| crystal | symmetry | system | method | remark | theoretical direct band gap [eV] | expt. |
|---|---|---|---|---|---|---|
| HfTiN2Cl2 | P21/m | sheet, 2 layers | revPBE | - | 1.052 | - |
| BaSrO₄ | Pmn2₁ | - | HSE06@PBE | - | 4.739 | - |
| 3R-MoSe2 | R3m | sheet, 2 layers | r2SCAN+rVV10 | - | 1.582 | bulk MoSe2 (P63/mmc): smallest direct gap = 1.57 eV (300 K, A exciton transition energy, exciton binding not added) |
| TiO₂ (titanium dioxide) | P6₂22 | (10-11) slab, film thickness 7.8 Å | GGA-PBEsol | - | 3.549 | bulk TiO2 (anatase, I41/amd): smallest direct gap = 3.98 eV (experiment quoted from earlier work) |
| GaN (gallium nitride) | - | - | HSE06@PBE | - | 2.930 | band gap = 3.42 eV (wurtzite) |
| Co2Si-type distrontium germanide | - | - | GGA-PBE | - | 0.395 | - |
| MgCdTe₂ | P3m1 | - | GLLB-SC | - | 2.386 | - |
| reidite (zirconium silicate) | I4₁/a | (0 0 1) slab, film thickness 5.2 Å | HSE06@PBE | - | 6.306 | - |
| rock-salt cadmium oxide | - | - | r2SCAN+rVV10 | doubtful: the gap is so narrow that the bands may be crossed or inverted | 1.503 | smallest direct gap = 2.3 eV (approximate) |
| Ge (germanium) | - | (0 0 1) slab, slab thickness 17.3 Å, H-passivated | HSE | - | 1.119 | - |
| Mg₅S₃Se₂(0 1 0) surface | Cm | film thickness 4.1 Å | r²SCAN | - | 3.926 | - |
| NaBiSe₂(11-20) surface | R3m | film thickness 9.8 Å | HSE06@PBE | - | 2.085 | - |